a stack of two NbRuTe4 monolayers was studied in r2SCAN+rVV10, where its perpendicular interlayer spring constant per unit area (k_⊥) equals 52.0 GPa/nm, its interfacial shear stiffness equals 23.2 GPa/nm and its interlayer gap between outermost atomic planes equals 2.63 Å. Ca3Al2As4 (C2/c) was studied in r2SCAN+rVV10, where its B_0 equals 56 GPa. calcium oxide (100) covered by SrSi6N8(100) was studied in r2SCAN+rVV10, where its interface separation energy equals 1.67 J/m², its closest atomic contact across the interface equals 1.78 Å and its dipole-induced potential shift at the interface equals 4.08 eV. Within r2SCAN+rVV10, platinum silicide (101) covered by niobium diarsenide (20-1) is found to have an interface separation energy of 2.09 J/m², a closest atomic contact across the interface of 2.34 Å and a work function difference (film minus the substrate) of -0.0860 eV. titanium diboride (0001) covered by NbIr3(111) was studied in r2SCAN+rVV10, where its interface separation energy equals 6.01 J/m², its closest atomic contact across the interface equals 2.28 Å and its work function difference (film minus the substrate) equals -0.785 eV. I4/mmm Ca4As2O(001) on R-3m BaGeF6(10-10) was studied in r2SCAN+rVV10, where its interface separation energy equals 0.332 J/m², its closest atomic contact across the interface equals 2.37 Å and its dipole-induced potential shift at the interface equals 0.232 eV. platinum silicide (100) covered by BaAg2(011) was studied in r2SCAN+rVV10, where its interface separation energy equals 2.21 J/m², its closest atomic contact across the interface equals 2.51 Å and its work function difference (film minus the substrate) equals -2.81 eV. Within a learned potential, on a structure that it relaxed and DFT didn't, Ti5Te4 (I4/m) (partner: MgO(001)) is found to have a work of adhesion at the interface with MgO(001) by machine-learned force field (MLFF-optimised geometry, not DFT-optimised) of 0.31 J/m², a ratio of work of adhesion to work of cohesion for the interface with MgO(001) (relaxed and evaluated with a machine-learning interatomic potential, without DFT relaxation) of 0.23 and an interfacial energy with MgO(001) from a machine-learning potential (structure relaxed with the potential, not DFT) of 1.53 J/m². titanium monoselenide (10-10) on potassium auride oxide (110) was studied in r2SCAN+rVV10 with HSE06 band edges (remark: this method failed a lab check: a barrier's change between two metals on one substrate), where its Schottky barrier height for electrons equals 0.856 eV and its Schottky barrier height for holes equals 0.552 eV. Within r2SCAN+rVV10 with HSE06 band edges, Pt3Sn(111) on HfSiO4(100) (zircon structure) is found to have a Schottky barrier height for electrons of 3.22 eV. spinel Mn2MgO4 (I41/amd, tetragonal) was studied in r2SCAN+rVV10, where its B_0 equals 150 GPa. In experiments on Mn2MgO4 (tetragonal spinel, I41/amd), the bulk modulus is 156 GPa (high-pressure synchrotron powder XRD). a film of SiC2N4(100) on zirconium germanate (001) was studied in r2SCAN+rVV10 with HSE06 band edges, where its valence-band edge of the film above that of the substrate equals 1.21 eV and its conduction-band edge of the film above that of the substrate equals 0.953 eV.